Formula, Symmetry, Case, experimental value, Method, Result
HfSe2, -, 2D slab, -, HSE06@PBE, calculated E_gap 1.65 eV
rhombohedral Bi2Se3, R-3m, "sheet, 2 layers", -, HSE06@PBE, electron affinity (EA) 4.92 eV
ST12 Ge, -, "(001) slab, H-terminated 5.3 Å slab", -, r²SCAN, electron affinity (EA) 3.26 eV
ordered Na1.5Li0.5SbNbO6, R3, -, -, GGA-PBE, CBM effective mass 0.53 m0
C14 Al2Zr, -, "neutral vacancy on the Zr sublattice, 36-atom cell, Al-rich growth conditions", -, GGA-PBEsol, formation enthalpy 1.51 eV
ordered In0.5Ga0.5TlSe2, P2/m, "(110) slab, film 17.0 angstroms in thickness", -, GGA-PBEsol, E_vac − E_VBM 4.67 eV
SiSn, P1, "Al substituting for Si (site 4 of 4), 1 in 16", -, r²SCAN, cell length a 4.197 Å; cell length b 7.369 Å; c-axis length 7.412 Å; average distance from the impurity site to the 4 nearest atoms 2.622 Å; per-atom volume change ΔV/V0 0.261 %
Cd2HgSeTe2, Imm2, "(010) surface, 4.6 Å film", -, GGA-PBE, average nearest-neighbor distance ⟨dNN⟩ 2.710 Å; film thickness (nucleus to nucleus) 3.147 Å; shortest interatomic distance 2.615 Å
ordered Cd0.2Mg0.2Zn0.6O, Cm, -, -, PBE+D4, CBM effective mass 0.15 m0
ordered Al0.5Ga1.5O3, R3, -, -, SevenNet-0 (machine-learned potential), volume per atom 9.7 Å³/atom
InCuSe2, R3m, -, InCuSe2 (I-42d): volume = 24.26 Å³/atom (diffraction), GGA-PBE, volume per atom 25.7 Å³/atom
alpha-quartz SiO2, P3121, "(0001) surface, 9.2 Å film", "bulk SiO2 (P42/mnm): optical gap = 8.75 eV (single crystal, 290 K, optical absorption threshold)", HSE03, calculated minimum vertical band gap 4.982 eV
NbZrSi2, R-3m, "(11-20) slab, film 7.4 angstroms in thickness", -, GGA-PBE, work function Φ 4.30 eV
ordered Hf0.5Zr0.5O2, Pmmn, "(010) slab, film 5.4 angstroms in thickness", -, SevenNet-l3i5 (machine-learned potential), γ_surf 1.61 J m⁻²
Al3Ga3P2As4, P3m1, "Si on the Ga site (site 1 of 3), site fraction 1/9", -, MACE-MPA-0 (machine-learned potential), ΔE_sub 0.54 eV
HfTiAs2Br2, Pm, "sheet, 1 layer", -, PBE+D3(BJ), average nearest-neighbor distance ⟨dNN⟩ 2.595 Å; vertical distance between the top and bottom atoms 3.266 Å; cell length a 3.665 Å; cell length b 6.347 Å